First-principles data

Ge (P43212) by GFN1-xTB (tight binding) => volume 22.4 Å³ per atom; vs lab value: volume = 20.45 Å³/atom (diffraction)
MgLaIrGe2 (I-4m2) by PET-MAD-S 1.6 (machine-learned potential) => volume 19.6 Å³ per atom
cubic NbNi7 (Fm-3m) by r2SCAN (remark: doubtful) => volume 11.3 Å³ per atom
PbBPO5 (P3121), at 6 GPa by HSE06 => volume 11.3 Å³ per atom; vs lab value: PbBPO5 (P3121) at ambient pressure: volume = 11.55 Å³/atom (diffraction)
tetragonal CoPtSi (P4/nmm), -0.75% [001] uniaxial strain by PET-OMat-S (machine-learned potential) => volume 12.9 Å³ per atom
CsCl-type cobalt monosilicide, FM by PBEsol => volume 10.5 Å³ per atom
orthorhombic Mg6ZnAl (Cmmm), Cmmm atomic arrangement by MACE-MPA-0 (machine-learned potential) => volume 20.7 Å³ per atom
hexagonal zirconium digermanide (P6_222) by PET-OMat-S (machine-learned potential) => volume 18.5 Å³ per atom; vs lab value: ZrGe2 (Cmcm): volume = 17.78 Å³/atom (diffraction)
triclinic Mo2RuTe4 (P-1) by PET-OMat-S (machine-learned potential) => volume 25.8 Å³ per atom
rhombohedral CuGaSi2O6 (R3), -2% biaxial strain parallel to (0001) by HSE06 => volume 8.6 Å³ per atom
Co2Ge (P-62m) by MACE-MPA-0 (machine-learned potential) => volume 11.7 Å³ per atom
tetragonal Na2TlPO4 (I-42m) by r2SCAN => volume 14.4 Å³ per atom
trigonal WNb3C2N2 (P3m1) by r2SCAN+rVV10 => volume 11.0 Å³ per atom
triclinic copper aluminum sulfide (P1) by PBEsol => volume 18.1 Å³ per atom; vs lab value: CuAlS2 (I-42d): volume = 18.38 Å³/atom (diffraction)
tetragonal HgSc2Zr (P4/mmm) by BEEF-vdW => volume 23.0 Å³ per atom
Hf3TiCr2Si4 (Amm2), +2% uniaxial strain along [100] by PBEsol => volume 15.3 Å³ per atom
tetragonal TaTiW2Mo2 (I4/mmm) by PET-OMat-S (machine-learned potential) => volume 16.2 Å³ per atom
monoclinic HfZr2S3Te3 (Cm), -2.4% biaxial strain parallel to (001) by r2SCAN+D3(BJ) => volume 26.0 Å³ per atom
Ru3Co2Si5 (R-3m) by PBEsol => volume 11.8 Å³ per atom
hexagonal CaZnSi (P6_3/mmc) by PET-OMAD-S (machine-learned potential) => volume 20.4 Å³ per atom
orthorhombic SnZrO3 (Amm2) by r2SCAN => volume 14.6 Å³ per atom
orthorhombic potassium trisulfide (Cmc2_1) by PBEsol => volume 26.2 Å³ per atom; vs lab value: volume = 27.08 Å³/atom (diffraction)
monoclinic Pd3CoPtNi5 (Pm) by EAM (force field) => volume 12.5 Å³ per atom
cubic V7Ni (Im-3m) by WC => volume 12.7 Å³ per atom